DFT results

rock-salt NaBr (space group Fm-3m), -1% uniaxial strain along [001]
functional: GGA-PBEsol
remark: without LO-TO splitting
ω_max(Γ): 150 cm^-1
experiment: NaBr (Fm-3m): highest zone-centre phonon = 135 cm⁻¹ (film, far-infrared transmission)

cubic K3Bi
functional: GGA-PBEsol
remark: without LO-TO splitting
ω_max(Γ): 112 cm^-1

perovskite KMgF3 (space group Pm-3m, #221), under an applied pressure of 6 GPa
functional: GGA-PBEsol
remark: without LO-TO splitting
ω_max(Γ): 550 cm^-1
experiment: KMgF3 (Pm-3m) at ambient pressure: highest zone-centre phonon = 456.7 cm⁻¹ (single crystal, infrared reflectivity at room temperature)

Ga2AlAs3 (space group I-4m2, #119)
functional: PET-OMAD-S (machine-learned potential)
remark: without LO-TO splitting
ω_max(Γ): 364 cm^-1

fluorite-type CuAl2
functional: GGA-PBE
remark: without LO-TO splitting
ω_max(Γ): 272 cm^-1

O3-NaScO2 (space group R-3m, #166)
functional: GGA-PBEsol
remark: without LO-TO splitting
ω_max(Γ): 529 cm^-1

rock-salt ZrC, under biaxial strain of +3% in the (001) plane, other dimensions fixed
functional: DFT-LDA
remark: without LO-TO splitting
ω_max(Γ): 455 cm^-1
experiment: unstrained ZrC (Fm-3m): zone-centre TO phonon = 13 THz (zone-centre optical mode, TO and LO not distinguished)

hcp Cd (space group P63/mmc)
functional: GGA-PBE
remark: without LO-TO splitting
ω_max(Γ): 97 cm^-1

Ti (space group P6/mmm, #191), -0.5% isotropic strain within the (0001) plane
functional: PET-OMat-S (machine-learned potential)
remark: without LO-TO splitting
ω_max(Γ): 212 cm^-1

ZrSb (space group Fm-3m, #225)
functional: PET-OMAD-S (machine-learned potential)
remark: without LO-TO splitting
ω_max(Γ): 210 cm^-1

TiWRuAl (space group F-43m, #216)
functional: PET-MAD-S 1.6 (machine-learned potential)
remark: without LO-TO splitting
ω_max(Γ): 307 cm^-1

TaNbC2 (space group P-6m2, #187)
functional: SevenNet-l3i5 (machine-learned potential)
remark: without LO-TO splitting
ω_max(Γ): 723 cm^-1

RbLaO2 (space group R-3m, #166)
functional: PET-OMAD-S (machine-learned potential)
remark: without LO-TO splitting
ω_max(Γ): 393 cm^-1

MgZnO2 (space group R-3m, #166), uniaxial strain ∥ [1-100]: -1.6%
functional: GGA-PBEsol
remark: without LO-TO splitting
ω_max(Γ): 540 cm^-1

LiNCO (space group R3m)
functional: GGA-PBEsol
remark: without LO-TO splitting
ω_max(Γ): 2288 cm^-1

AlB2-type TiB2, under an applied pressure of 5 GPa
functional: GGA-PBEsol
remark: without LO-TO splitting
ω_max(Γ): 924 cm^-1

AgAl (space group P63/mmc, #194)
functional: PET-OMAD-S (machine-learned potential)
remark: without LO-TO splitting
ω_max(Γ): 265 cm^-1

cubic LaH2, +3% isotropic strain within the (001) plane
functional: GGA-PBEsol
remark: without LO-TO splitting
ω_max(Γ): 938 cm^-1

B2 YZn, +3% strain along [001], no Poisson relaxation
functional: GGA-PBEsol
remark: without LO-TO splitting
ω_max(Γ): 140 cm^-1

In2AlN3 (space group P-3m1)
functional: GGA-PBEsol
remark: without LO-TO splitting
ω_max(Γ): 605 cm^-1

Cs2GeCl6 (space group Fm-3m, #225)
functional: GGA-PBEsol
remark: without LO-TO splitting
ω_max(Γ): 295 cm^-1

CdCS3 (space group R-3c, #167)
functional: SevenNet-0+D3(BJ) (machine-learned potential)
remark: without LO-TO splitting
ω_max(Γ): 825 cm^-1

TiTaMoAl5 (space group P4/mmm, #123)
functional: GGA-PBEsol
remark: without LO-TO splitting
ω_max(Γ): 337 cm^-1

D022 TiAl3 (space group I4/mmm, #139)
functional: rVV10
remark: without LO-TO splitting
ω_max(Γ): 351 cm^-1

B2 MgY (space group Pm-3m), +1.6% uniaxial strain along [110]
functional: r²SCAN
remark: without LO-TO splitting
ω_max(Γ): 231 cm^-1

ZrMoN2 (space group P-6m2)
functional: r²SCAN
remark: without LO-TO splitting
ω_max(Γ): 595 cm^-1

2H-AlN, under an applied pressure of 15 GPa
functional: GGA-PBEsol
remark: without LO-TO splitting
ω_max(Γ): 770 cm^-1
experiment: AlN (F-43m): highest zone-centre phonon = 646 cm⁻¹ (film, infrared spectroscopic ellipsometry)

ZrHfN2 (space group P-6m2)
functional: GGA-PBEsol
remark: without LO-TO splitting
ω_max(Γ): 653 cm^-1

InGaN2 (space group P-4m2, #115)
functional: revPBE
remark: without LO-TO splitting
ω_max(Γ): 575 cm^-1

rock-salt YSb (space group Fm-3m, #225)
functional: RPBE
remark: without LO-TO splitting
ω_max(Γ): 152 cm^-1

TiAgIrAl (space group F-43m)
functional: GGA-PBEsol
remark: without LO-TO splitting
ω_max(Γ): 277 cm^-1

Heusler LiRhGa2
functional: GGA-PBEsol
remark: without LO-TO splitting
ω_max(Γ): 396 cm^-1